Calculated properties

GW (G0W0 from PBE) run on magnesium silicon nitride [R3m, no. 160] finished: computed band gap = 2.99 eV; vs measured: MgSiN2 (wurtzite-type superstructure, orthorhombic, Pna21): band gap 5.6 eV (powder, X-ray absorption and emission spectroscopy)
DFT-PBEsol run on ordered Sn0.1Si0.9 [I-4m2, no. 119], under uniaxial strain of -0.5% in the [001] direction finished: volume = 21.3 Å³ per atom
PET-MAD-S 1.6 (machine-learned potential) run on Ga4AlAs2Sb3 [R3m, no. 160] finished: elastic constant C44 = 29.86 GPa
DFT-PBEsol run on HfTiV2N4 [P2/m, no. 10] finished: density of states within about 0.2 eV of the Fermi level = 0.513 states/eV per atom
PET-OMat-S (machine-learned potential) run on IrNiCu [P3m1, no. 156] (remark: without LO-TO splitting) finished: highest zone-center phonon = 256 cm⁻¹
SCAN run on WMo5 [P2/m] finished: computed band gap = 0.00 eV
B3LYP run on CsCl-type cesium auride, under uniaxial strain of -1% in the [110] direction finished: computed smallest direct gap = 2.621 eV
DFT-PBE run on Nb3Co2Ni2Si5 [Pmm2] finished: density = 6.141 g/cm³, mean distance to the nearest neighbour = 2.392 Å, lattice constant a = 3.885 Å, lattice constant b = 3.975 Å, lattice constant c = 11.46 Å, mean distance from the Nb site to its 10 nearest neighbours = 2.677 Å
MACE-MPA-0 (machine-learned potential) run on CdZnGe2O6 [R3, no. 146] finished: elastic constant C44 = 18.54 GPa, Poisson's ratio (Hill average) = 0.307, longitudinal speed of sound in a polycrystal = 4.962 km/s, transverse speed of sound in a polycrystal = 2.618 km/s, elastic Debye temperature = 390.2 K
MACE-MPA-0 (machine-learned potential) run on CdGeN2 [P3m1] finished: volume = 14.0 Å³ per atom
DFT-PBE run on Ga2Al2N2AsP [P2, no. 3], +1.5% (001) biaxial strain, out-of-plane dimension fixed finished: energy relative to the unstrained cell = 5.111 meV/atom, mean in-plane stress, positive in tension = 3.288 GPa
MACE-MPA-0 (machine-learned potential) run on ordered Sc0.875Al0.125N [C2/m, no. 12], +1.5% strain along the [010] axis, no transverse cell relaxation finished: energy relative to the unstrained cell = 3.163 meV/atom, uniaxial stress, positive in tension = 5.958 GPa